formula, space group, system, measured, functional, remark, ω_max(Γ) [cm-1]
FeSi-type CoSi, -, +1% equibiaxial strain in (001), "unstrained CoSi (P213): highest zone-centre phonon 420 cm⁻¹ (single crystal, infrared reflectivity)", PET-OMat-S (machine-learned potential), without LO-TO splitting, 422
trigonal Se, P3121, -, "highest zone-centre phonon 29.5 meV (trigonal, A1 mode, Raman)", rSCAN, without LO-TO splitting, 242